r2SCAN meta-GGA predicts that cubic perovskite SrSiO3 (remark: without LO-TO splitting) has a maximum zone-center phonon frequency (no LO-TO splitting) of 634 cm-1.
r2SCAN meta-GGA gives Ca5N2S2 in #12 (300 K) a median free path ℓ of the phonons that carry heat of 30 nm, a median v_g (heat carriers) of 3.8 km/s and a median lifetime of heat-carrying phonons of 6.2 ps.
r2SCAN meta-GGA gives LaSc3(BO3)4 in #15 (600 K) a cubic anharmonicity of the forces at classical thermal amplitudes as a percentage of the harmonic term of 19, a percentage contribution of four-phonon processes to the scattering of heat-carrying phonons of 29 and a 100 × κ_C/(κ_P + κ_C) of 50.
r2SCAN with spin–orbit coupling gives BaAuTeF in #129 (remark: The undoped crystal's own electrons and holes change the coefficient by 10 μV/K or more up to 10¹⁸ per cm³ at 900 K, and the second set's often at heavier doping and lower temperature too. Those values hang on the gap, and on giving electrons and holes the same relaxation time. r2SCAN usually makes a gap too narrow. HSE06 gives these bands a gap of 1.33 eV) an electrical conductivity per relaxation time σ/τ of the undoped material at 600 K of 0.0016 ×10¹⁸ per Ω m s and an electrical conductivity per relaxation time σ/τ of the undoped material at 900 K of 0.043 ×10¹⁸ per Ω m s.
HSE06 with spin–orbit coupling gives holes in AgAlSnTe4 in I-4 a Seebeck coefficient (1e+18 cm⁻³ doping, 600 K) of 488 uV/K, a Seebeck coefficient (1e+19 cm⁻³ doping, 600 K) of 301 uV/K, a Seebeck coefficient (1e+20 cm⁻³ doping, 600 K) of 168 uV/K and a Seebeck coefficient (1e+21 cm⁻³ doping, 600 K) of 85 uV/K.
r2SCAN meta-GGA predicts that YAuO3 in P21/m (at 600 K) has a lattice thermal conductivity κ_L of an individual 100 nm crystallite along the a axis of 3.4 W m-1 K-1, a lattice thermal conductivity κ_L of an individual 100 nm crystallite along the b axis of 7.2 W m-1 K-1 and a lattice thermal conductivity along the c axis within a single 100 nm grain of 4.9 W m-1 K-1.
r2SCAN meta-GGA predicts that MgInGaF6 (magnesium indium gallium fluoride) in #149 (remark: signs depend on the cell's orientation) has a Pockels tensor component r22 (electronic part) of 0.03 pm/V and a Pockels tensor component r41 (electronic part) of 0.00 pm/V.
r2SCAN with spin–orbit coupling predicts that hole carriers in PbZnF6 (lead zinc fluoride) in #148 has a Seebeck coefficient (1e+18 cm⁻³ doping, 600 K) of 825 uV/K, a Seebeck coefficient (1e+19 cm⁻³ doping, 600 K) of 626 uV/K, a Seebeck coefficient (1e+20 cm⁻³ doping, 600 K) of 428 uV/K and a Seebeck coefficient (1e+21 cm⁻³ doping, 600 K) of 228 uV/K.
r2SCAN meta-GGA gives AgZn2InS4 in I-42m a highest longitudinal piezoelectric constant e of 0.22 C/m², an effective d_33 along the optimum direction of 3.4 pC/N, a largest piezoelectric shear constant d of 6.4 pC/N, an absolute value of the hydrostatic piezoelectric modulus d_h of 0.0 pC/N, a maximum longitudinal piezoelectric voltage coefficient of 41.8 mV m/N and a square of the maximum thickness-mode electromechanical coupling factor of 0.5 %.
HSE06 hybrid DFT gives SrAg2TiS4 (strontium silver titanium sulfide) in #23 an ε_∞ of 6.67, an index of refraction (n) of 2.58, a birefringence of 0.073, a normal-incidence reflectance below the band gap of 0.195 and an α_el of 28.6 Å³ per formula unit.
r2SCAN+U and HSE06 predicts that Na5MnO4 in Pmn21 has an elastic modulus c44 of 22.3 GPa, an elastic modulus c55 of 34.9 GPa and an elastic modulus c66 of 36.2 GPa.
r2SCAN+U gives Sr2VO4 (strontium vanadium oxide) in #14 an rms displacement of O along the a axis at 298 K of 0.102 Å, a u_rms(O) along b at 298 K of 0.104 Å and a u_rms of O along c at 298 K of 0.110 Å.
r2SCAN meta-GGA predicts that Sr4RhTaO8 (strontium rhodium tantalum oxide) in #65 has a maximum phonon wavenumber of 887 cm-1, a mean vibrational frequency of 300 cm-1, a Debye temperature from the mean phonon frequency of 575 K, a largest phonon band gap of 40 cm-1, a phonon zero-point energy E_ZP of 55.8 meV per atom and a specific heat at constant volume at 298 K of 0.375 kJ/(kg K).
Measurements on InSbSe3 (Pnma) find a band gap of 0.92 eV (optical measurement). r2SCAN+rVV10 gives InSbSe3 in #36 a computed direct gap E_g,dir with spin-orbit coupling included of 1.09 eV.
r2SCAN meta-GGA gives ordered ScSe0.2S0.8 in #166 a u_rms of Sc along c at 298 K of 0.091 Å, a r.m.s. amplitude of thermal vibration of Sc transverse to the c-axis at T = 298 K of 0.093 Å, a u_rms of Se along c at 298 K of 0.076 Å, a r.m.s. amplitude of thermal vibration of Se transverse to the c-axis at T = 298 K of 0.078 Å, a u_rms of S along c at 298 K of 0.077 Å and a r.m.s. amplitude of thermal vibration of S transverse to the c-axis at T = 298 K of 0.076 Å.
r2SCAN with spin–orbit coupling gives conduction electrons in ZnC2S2O6F6 in #148 a Seebeck coefficient (1e+18 cm⁻³ doping, 600 K) of -645 uV/K, a Seebeck coefficient (1e+19 cm⁻³ doping, 600 K) of -446 uV/K, a Seebeck coefficient (1e+20 cm⁻³ doping, 600 K) of -250 uV/K and a Seebeck coefficient (1e+21 cm⁻³ doping, 600 K) of -79 uV/K.
HSE06 hybrid DFT gives RbCdAuS2 (rubidium cadmium gold sulfide) in #54 an ε_∞ of 4.50, an index of refraction (n) of 2.12, a birefringence of 0.235, a normal-incidence reflectance below the band gap of 0.129 and an α_el of 17.1 Å³ per formula unit.
r2SCAN+U and HSE06 gives BaDyFe2O5 (barium dysprosium iron oxide) in #51 a wavenumber of the most intense infrared band of 294 cm-1, a band strength A of the most intense IR absorption of 1541 km/mol, a total intensity of the IR-active modes of 7168 km/mol and a highest LO frequency of the IR-active modes of 687 cm-1.
r2SCAN+U predicts that NiSeO2 in #1 (600 K) has a phonon frequency below which 50% of the heat is carried for a grain size of 100 nm of 50 cm-1 and a phonon frequency below which 90% of the heat is carried for a grain size of 100 nm of 160 cm-1.
r2SCAN+rVV10 gives SrAl2Te4 in I422 (at 600 K) a frequency ω at which the normalized cumulative κ_L reaches 50% of 41 cm-1 and a frequency ω at which the normalized cumulative κ_L reaches 90% of 302 cm-1.
r2SCAN meta-GGA predicts that LiInRh4O8 (lithium indium rhodium oxide) in #216 (300 K) has a frequency ω at which the normalized cumulative κ_L reaches 50% of 71 cm-1 and a frequency ω at which the normalized cumulative κ_L reaches 90% of 196 cm-1.
r2SCAN+U gives FeV(PO4)2F2 in #2 (300 K) a cubic anharmonicity of the forces at classical thermal amplitudes as a percentage of the harmonic term of 14, a percentage contribution of four-phonon processes to the scattering of heat-carrying phonons of 10 and a 100 × κ_C/(κ_P + κ_C) of 7.
r2SCAN meta-GGA predicts that BaPdO2 (barium palladium oxide) in #63 has a highest LO frequency of the IR-active modes of 638 cm-1.
r2SCAN+rVV10 gives Sr3Te2Se in #71 (600 K) a cubic anharmonicity of the forces at classical thermal amplitudes as a percentage of the harmonic term of 26, a percentage contribution of four-phonon processes to the scattering of heat-carrying phonons of 21 and a 100 × κ_C/(κ_P + κ_C) of 7.